compound; space group; case; method; result; experimental value
MnB; Cmcm; -; PBEsol+SOC; "density of states within about 0.2 eV of the Fermi level 0.609 states/eV per atom; largest spin moment on one atom 1.713 μB; largest orbital moment on one atom, in size 0.013 μB"; -
TiPt2Al5; I4/mmm; +2.4% uniaxial strain along [100]; HSE06 hybrid DFT; "density of states within about 0.2 eV of the Fermi level 0.258 states/eV per atom; energy relative to the unstrained cell 4.716 meV/atom; uniaxial stress, positive in tension 4.160 GPa"; -
MgPd5Al4; P4/mmm; -; HSE06 hybrid DFT; density of states within about 0.2 eV of the Fermi level 0.270 states/eV per atom; -
VRuPd2; P4/mmm; -; r²SCAN+SOC; density of states within about 0.2 eV of the Fermi level 0.815 states/eV per atom; -
Y2CoMnCSi2; Cm; -2% uniaxial strain along [001]; AM05; density of states within about 0.2 eV of the Fermi level 0.423 states/eV per atom; -
AuVS2; R-3m; -; DFT (PBEsol); "density of states within about 0.2 eV of the Fermi level 0.459 states/eV per atom; mean Fermi velocity 3.691 10⁵ m/s"; -
ordered Ta0.2Nb0.8; C2/m; on the lattice of ZrNb4; DFT (PBEsol); density of states within about 0.2 eV of the Fermi level 1.518 states/eV per atom; -
Co2PdGeSi2; P4/mmm; -; MS0; "density of states within about 0.2 eV of the Fermi level 0.299 states/eV per atom; spin polarisation near the Fermi level 1.19 %; largest spin moment on one atom 0.792 μB"; -
L12 Fe3Ge; -; +1% uniaxial strain along [001]; WC; "density of states within about 0.2 eV of the Fermi level 0.769 states/eV per atom; mean Fermi velocity 2.339 10⁵ m/s; spin polarisation near the Fermi level -61.43 %; largest spin moment on one atom 2.131 μB"; unstrained Fe3Ge (Pm-3m): ordered moment = 2.2 μB (for Fe, by magnetisation measurements)
NbPt; Pm-3m; -; WC; "density of states within about 0.2 eV of the Fermi level 1.491 states/eV per atom; mean Fermi velocity 4.491 10⁵ m/s"; -
Mo2Ag3Co3; Amm2; -; r2SCAN meta-GGA; "density of states within about 0.2 eV of the Fermi level 0.642 states/eV per atom; spin polarisation near the Fermi level 26.97 %; largest spin moment on one atom 1.580 μB"; -
TaCuSi; P63/mmc; on the lattice of HfCuSi; r2SCAN meta-GGA; "density of states within about 0.2 eV of the Fermi level 0.354 states/eV per atom; shear modulus (Hill average) 65.35 GPa; Young's modulus (Hill average) 169.3 GPa; elastic constant C11 232.2 GPa; elastic constant C12 94.36 GPa; elastic constant C13 109.3 GPa"; -